DFT results

Formula, Symmetry, System, Method, Remark, Calculated energy gap [eV], measured
HfN₈TiZr₆, "P2/m, #10", -1.5% uniaxial strain along [010], PBE, -, 0.00, -
InS₃Tl, "R3m, #160", "+2% biaxial strain in the (0001) plane, other dimensions held", LDA, -, 0.00, -
BiFeO3, R3c, +1% biaxial strain in the (0001) plane, PBEsol, not the ground state, 0.00, -
Cd₂Ga₂O₅, "P3̄m1, #164", at 2 GPa, GW (G0W0@PBE), -, 1.60, -
CoGe₄Ni₂Ru, "Pm, #6", +2.4% uniaxial strain along [010], PBEsol, -, 0.00, -
HfO₄Ti, "P4̄2₁m, #113", -, r2SCAN, -, 2.72, "HfO4Ti (orthorhombic, Pbcn): optical gap = 3.42 eV (nanostructure, nanocrystalline sputtered film, allowed indirect transition, optical transmission)"
FeSb, "Cmcm, #63", "-2.4% biaxial strain in the (001) plane, other dimensions held", PBEsol, -, 0.00, -
Sb2Se2Te, R-3m, +2% biaxial strain in the (0001) plane, HSE06, -, 0.37, -
zinc-blende SeZn, "F4̄3m, #216", -1.5% biaxial strain in the (110) plane, GW (G0W0@PBE), -, 2.38, SeZn (F-43m): band gap = 2.7 eV (p-type)
stishovite (O₂Si), "P4₂/mnm, #136", +1.5% uniaxial strain along [110], r2SCAN, -, 5.91, "unstrained O2Si (P42/mnm): optical gap = 8.75 eV (single crystal, 290 K, optical absorption threshold)"
Y2ScIn3N6, C2, -, r2SCAN, -, 1.79, -
Mg₃O₄Zn, "Pm3̄m, #221", +2.4% uniaxial strain along [111], PBEsol, -, 2.10, -
AsBiIP, "P3m1, #156", -, PBEsol, -, 0.00, -
PdPtSi₂, "Pmn2₁, #31", +2.25% shear strain between [001] and [100], r2SCAN+rVV10, -, 0.00, -
defect chalcopyrite CdGa2Se4, I-4, -, HSE06@PBE, -, 2.26, "band gap = 2.43 eV (defect chalcopyrite, 298 K)"
wurtzite OZn, -, -1% uniaxial strain along [1-100], HSE06@PBE, -, 2.66, "unstrained OZn (wurtzite, P63mc): band gap = 3.2 eV"
GeN₄Si₂, "Pm, #6", -0.75% biaxial strain in the (100) plane, HSE06@PBE, -, 5.08, -
MnP-type FeAs, Pnma, +2.4% biaxial strain in the (010) plane, WC, -, 0.00, "unstrained FeAs (Pnma): band gap = 0 eV (metallic, no gap)"
PtSbTe₃, "R3̄m, #166", -, rev-vdW-DF2, -, 0.00, -
HfS₃SeSn, "P3m1, #156", "+2.4% uniaxial strain along [1-100], other dimensions held", HSE06, -, 1.23, -
AsBrW, "P6̄m2, #187", at 3 GPa, optB88-vdW, -, 0.00, -
Mg2SiGeO6, Cm, -, TPSS, -, 3.58, -
monoclinic Ga₂O₃, -, +4.5% uniaxial strain along [100], HSE06@PBE, -, 3.81, "unstrained Ga2O3 (β, C2/m): band gap = 4.6 eV"
Cu₂InO₄Sc, "P3̄m1, #164", -, WC, -, 0.65, -